Rh3Bi2Se2 (C2/m): calculated and measured properties

Plasma energy. Calculations give 2.23 eV with r2SCAN meta-GGA. In the lab it is 3.47 eV (single crystal, in the basal plane, 295 K).

Debye temperature. Calculations give 196 K with r2SCAN meta-GGA. In the lab it is 194 K (polycrystal, calorimetric, relaxation calorimetry).